Q: What does revTPSS give for PtRuMn$_{6}$O$_{2}$ (P4/mmm, No. 123)?
A: The net magnetic moment is 1.93 μB per atom.

Task: estimate the PBE result for a sheet of FeI$_{2}$ (both in-plane lattice constants changed by +0.5%) (remark: not the ground state).
Answer: net magnetic moment 1.33 μB per atom

Q: What does PBE give for Ru2FeNi (C2/m) (under biaxial strain of -2.4% in the (001) plane)?
A: The net magnetic moment is 0.51 μB per atom.

Task: estimate the PBE+U+D3(BJ) result for CuNa$_{2}$Si$_{2}$O$_{6}$ (P2$_{1}$/c, No. 14) (constrained to the Na$_{2}$CuC$_{2}$O$_{6}$ lattice).
Answer: net magnetic moment 0.09 μB per atom

Task: estimate the r2SCAN result for VNaSeO$_{4}$ (P-3m1, No. 164).
Answer: net magnetic moment 0.29 μB per atom

In the lab, AlMn2V (Fm-3m) shows a saturation moment per atom of 0.485 μB (full Heusler, 5 K, magnetisation).
Task: estimate the r2SCAN result for full-Heusler AlMn$_{2}$V (remark: doubtful).
Answer: net magnetic moment 0.94 μB per atom

Task: estimate the PBEsol+U result for Mn$_{2}$GeMoO$_{7}$ (Cm, No. 8).
Answer: net magnetic moment 0.91 μB per atom

Task: estimate the r2SCAN result for Fe$_{3}$Sr$_{2}$O$_{5}$ (P2/m, No. 10).
Answer: net magnetic moment 0.00 μB per atom